trigonal InGa3P4 (P3m1, no. 156), in the unit cell of InGa3As4; r2SCAN meta-GGA; mean NN distance 2.482 Å; mean distance d_avg of the 4 nearest atoms from the P site 2.506 Å
cubic Ge5C3 (P-43m, no. 215); GFN1-xTB (tight binding); mean atomic volume 15.3 Å3/atom
HFeO2 (Cmcm), started as C2/m; GGA-PBEsol; ΔHf -1.14 eV per atom [experiment: formation enthalpy = -549.6 kJ/mol (powder, 298.15 K, acid-solution calorimetry)]
orthorhombic CdHgS2 (Pmn21, no. 31), in the unit cell of CdHgSe2; HSE06 hybrid DFT; calculated lowest direct bandgap 0.878 eV
tetragonal Cu2ZnPbS4 (I-4, no. 82); WC; calculated band gap 0.00 eV
WMoB4 (P-3m1), P-3m1 order with 14% unlike pairs; DFT-LDA; N(E) within ~0.4 eV of EF 0.289 states/eV per atom
tetragonal SrBaH4 (P4/mmm, no. 123); MACE-MPA-0 (machine-learned potential); G_VRH 23.43 GPa; modulus of elasticity (Hill average) 56.42 GPa; C11 61.77 GPa; C12 14.61 GPa; C13 17.50 GPa; C33 63.51 GPa
orthorhombic AuCuSnBi (Pmm2, no. 25); GGA-PBE; cell parameter a 4.350 Å; unit-cell parameter b 5.482 Å; lattice constant c 7.751 Å; crystallographic density Dx 10.57 g cm⁻³; mean NN distance 2.722 Å
rhombohedral InGaAsSb (R3m, no. 160), +0.75% uniaxial strain parallel to [11-20]; PET-MAD-S 1.6 (machine-learned potential); mean atomic volume 28.7 Å3/atom
trigonal Te (P3121, no. 152), +3% uniaxial strain parallel to [1-100]; PBE+D3(BJ) (remark: doubtful: the gap is so narrow that the bands may be crossed or inverted); calculated band gap 0.08 eV [experiment: unstrained Te (P3121): band gap = 0.34 eV (crystalline Te)]
NbMo3 (Cmmm); GGA-PBE; mean atomic volume 16.3 Å3/atom
ZnO (P42/mnm); PET-MAD-S 1.6 (machine-learned potential); C44 32.94 GPa; Poisson's ratio (Hill) 0.384; longitudinal sound velocity vl (polycrystalline) 5.782 km/s; isotropic aggregate VS 2.505 km/s; θD from the mean sound velocity 364.9 K [experiment: ZnO (P63mc): longitudinal speed of sound = 6.35 km/s, transverse speed of sound = 2.84 km/s (293 K), Debye temperature = 415 K; ZnO (zincite, P63mc): Poisson's ratio = 0.357 (polycrystal, 298 K, 99% dense, ultrasonic interferometry)]
Mg2Zn3O5 (Imm2); DFT-LDA; mean atomic volume 11.5 Å3/atom
rhombohedral In4GaAl2P7 (R3m, no. 160), at p = 2 GPa; GGA-PBE; orientationally averaged effective hole mass (harmonic average) 0.232 m₀
orthorhombic Nb2O5 (Cmmm, no. 65); GGA-PBE; crystallographic density Dx 4.488 g cm⁻³; mean NN distance 1.942 Å; cell parameter a 3.849 Å; unit-cell parameter b 13.17 Å; lattice constant c 3.880 Å; mean distance d_avg of the 6 nearest atoms from the Nb site 2.004 Å [experiment: Nb2O5 (monoclinic): density = 4.6 g/cm³]
trigonal In2NAs (P3m1, no. 156); LAK (remark: doubtful); avg. Fermi velocity vF 3.852 10⁵ m/s